Formula & Symmetry & System & Method & Remark & Result & experimental value \\
\hline
cubic GdAs & Fm$\bar{3}$m, cubic & - & BEEF-vdW & - & spin moment of Gd 6.93 μB & - \\
fluorite CaF$_2$ & - & - & PBE+D3 & - & electronic permittivity 2.28 & electronic permittivity = 2.05 (fluorite, 300 K, FT-IR reflectivity and transmittance with Lorentz fit) \\
Mn2Mo3O8 & P63mc & - & r2SCANh & - & lattice constant a 5.765 Å; lattice constant c 10.268 Å & a = 5.797 Å (Zn2Mo3O8 type, hexagonal) \\
C15 LaRu2 & Fd-3m & - & r2SCAN & - & lattice constant a 7.688 Å & a = 7.702 Å (experimental value quoted from Compton and Matthias) \\
α-BaZn2As2 & Pnma & - & revPBE & - & lattice constant a 10.234 Å; lattice constant b 4.319 Å; lattice constant c 11.051 Å & a = 10.01, b = 4.246, c = 10.91 Å (diffraction, on the paper's own axes) \\
wolframite-type InNbO$_4$ & - & - & r2SCAN & - & volume 12.1 Å³/atom & volume = 11.96 Å³/atom (diffraction) \\
rock-salt NiO & - & - & optB86b-vdW & in its own antiferromagnetic order & net moment 0.00 μB/atom & - \\
skutterudite CeRu₄Sb₁₂ & - & - & HSE06, corrected for spin-orbit coupling & - & energy of formation -0.49 eV/atom & - \\
rock-salt LiI & - & based on the r²SCAN-rVV10 crystal structure & r2SCAN+rVV10 with independent particles and r2SCAN+rVV10's gap, at long wavelengths & - & refractive index 2.05; birefringence 0.000 & refractive index = 1.96 (NaCl type, single crystal, at 470 nm) \\
monoclinic ZrO2 & P21/c & - & vdW-DF3-opt2 & - & bulk modulus 168 GPa & bulk modulus = 210 GPa (ZrO2 type, 7-coordinated) \\
spinel ZnCr2S4 & Fd-3m & - & r2SCANh & without LO-TO splitting & top optical phonon 393 cm-1 & - \\
Gd(NO3)(OH)2 & P21 & on the r2SCAN+rVV10 structure & HSE06 & - & calculated band gap 5.57 eV & - \\
alpha′-Ga$_2$S$_3$ & Cc, monoclinic & - & r2SCANh & - & lattice constant a 11.245 Å; lattice constant b 6.453 Å; lattice constant c 7.053 Å; cell angle β 121.11 degrees & a = 11.121, b = 6.409, c = 7.012 Å (powder, synchrotron X-ray diffraction, on the paper's own axes) \\
rock-salt KBr & Fm$\bar{3}$m, cubic & - & MS2 & - & longitudinal speed of sound 3.15 km/s; transverse speed of sound 1.76 km/s; Debye temperature 171 K & longitudinal speed of sound = 3.051 km/s (rock salt, single crystal, 300 K, Hill average of single-crystal constants, ultrasonic pulse), transverse speed of sound = 1.696 km/s (rock salt, single crystal, 300 K, Hill average of single-crystal constants, ultrasonic pulse), Debye temperature = 173 K (from elastic constants) \\
LiZnPO4 & Cc & - & HSE06+D3 & - & volume 11.6 Å³/atom & volume = 11.97 Å³/atom (diffraction) \\
cubic LaOs$_4$Sb$_{12}$ & Im$\bar{3}$, cubic & - & r2SCAN+rVV10, corrected for spin-orbit coupling & - & energy of formation -0.26 eV/atom & - \\